| Compound | Space group | Case | Theory | Remark | Result | experimental value |
|---|---|---|---|---|---|---|
| MoSeTe | P63mc | sheet, 3 layers | DFT-LDA | doubtful | ionization potential 5.7 eV | - |
| Ba2 F8 Fe1 Ni1 | Cm | - | DFT (PBE) | - | net moment 0.5 μB per atom | - |
| zinc-blende GaP | F-43m | neutral Ga vacancy, 32-atom cell | DFT (PBE) | - | mean outward shift of the defect site's first shell of neighbours -0.099 Å; largest shift of a host atom 0.099 Å | - |
| NbW2Mo2 | Fmmm | (010) surface, 9.0 Å film | MACE-MPA-0 (machine-learned potential) | - | surface energy 2.9 J/m² | - |
| In1 Ni2 Sb1 (100) | Pmn2₁ | 7.6 Å thick film | DFT (r2SCAN) | doubtful: it includes the strain energy of another functional's geometry | surface energy 1.1 J/m² | - |
| Cd2As3I | C2/c | - | DFT (PBEsol) | - | lattice constant a 8.410 Å; lattice constant b 9.568 Å; lattice constant c 7.956 Å | a = 8.436, b = 9.594, c = 7.952 Å (diffraction structure refinement, on the paper's own axes) |
| Ba2In2O5 | Ima2 | neutral In vacancy (4-fold site), 36-atom cell, from the pure elements | DFT (PBEsol) | - | defect formation energy 7.0 eV | - |
| MoWO6 | P4mm | - | HSE06@PBE | - | calculated band gap 1.8 eV | - |
| Bi1 Sb1 Se2 Te1 | - | I-on-Te substitution in a sheet, 14.3% I-doped | HSE03 | - | calculated widest gap near the Fermi level 1.003 eV; calculated gap between filled and empty levels 0.000 eV; largest spin moment on one atom 0.046 μB | - |
| Sn2AsPCl2 | Pm | sheet, 2 layers | r2SCAN+D3(BJ) | - | cleavage energy 0.3 J/m² | - |
| ordered Ga₀.₅Al₀.₅P₀.₅As₀.₅ | Pmm2 | neutral interstitial As, supercell of 32 atoms | DFT (PBEsol) | - | net spin moment of the cell 0.926 μB; largest spin moment on one atom 0.135 μB | - |
| ScIn2Al2GaN6 | Cm | - | DFT (PBE) | - | hole mass (harmonic mean over directions) 0.905 m_e; shear modulus (Hill average) 68.29 GPa; Young's modulus (Hill average) 178.2 GPa; highest zone-centre vibration of the computed cell 705.2 cm⁻¹; energy of mixing from ScIn2Ga3N6 and ScIn2Al3N6 in the Cm structure -4.921 meV/atom; Poisson's ratio (Hill average) 0.305 | - |